DFT results

crystal	space group	case	experiment	theory	remark	result
tetragonal manganese rhenium gallium silicide (MnRe3Ga4Si4)	I4mm, no. 107	[110] axis strained uniaxially by +1.5%	-	PBEsol	-	lowest optical phonon frequency at Γ (imaginary shown as negative) 103.5 cm-1
wurtzite ZnO	P6_3mc, no. 186	[1-100] axis strained uniaxially by +1%	unstrained ZnO (P63mc): volume = 11.90 Å³/atom (298 K, diffraction)	HISS	-	volume per atom 11.7 Å³/atom
rhombohedral BaAgAl2 intermetallic	R-3m, no. 166	-	-	PBEsol	-	lowest optical phonon frequency at Γ (imaginary shown as negative) 69.33 cm-1; basal-plane ρ_e-ph at 300 K 28.32 μΩ cm; phonon-limited electrical resistivity ρ_c at 300 K 79.79 μΩ cm; e-ph coupling constant 0.650; average distance an electron travels between collisions at 300 K 5.030 nm
cubic TiTaCr4 intermetallic	F-43m, no. 216	-	-	MACE-MPA-0 (machine-learned potential)	-	isotropic aggregate V_P 5.587 km/s; polycrystalline shear wave velocity 2.628 km/s; Debye temperature from elastic constants 367.5 K
tetragonal NaCu2AsTe4	I-42m, no. 121	-	-	r2SCAN	without LO-TO splitting	ω_max(Γ) 204 cm-1
tetragonal Pt2AuCu intermetallic	P4mm, no. 99	-	-	r2SCAN-L	-	formation energy from the elements -0.05 eV atom⁻¹
tetragonal zinc tin antimonide (ZnSnSb2)	I-42d, no. 122	(110) plane strained biaxially by +0.75%	-	r2SCAN	-	strain energy 1.087 meV atom⁻¹; average of the two in-plane principal stresses (tension taken as positive) 0.731 GPa
tetragonal Cs2KZrOF5	I4mm, no. 107	-	-	WC	-	computed direct gap E_g,dir 5.132 eV
cubic LiRh2Mg intermetallic	Fm-3m, no. 225	-	-	PBEsol	-	K_0 116 GPa
monoclinic ordered Sc0.5Ga0.5N	Cm, no. 8	[010] axis strained uniaxially by +1%	-	HSE06	without LO-TO splitting	ω_max(Γ) 710 cm-1
trigonal Pt2Cd3 intermetallic	P-3m1, no. 164	-	-	HSE06	-	K_0 107 GPa
SrLaSi2	Cmcm	-	-	r2SCAN	-	formation energy from the elements -0.68 eV atom⁻¹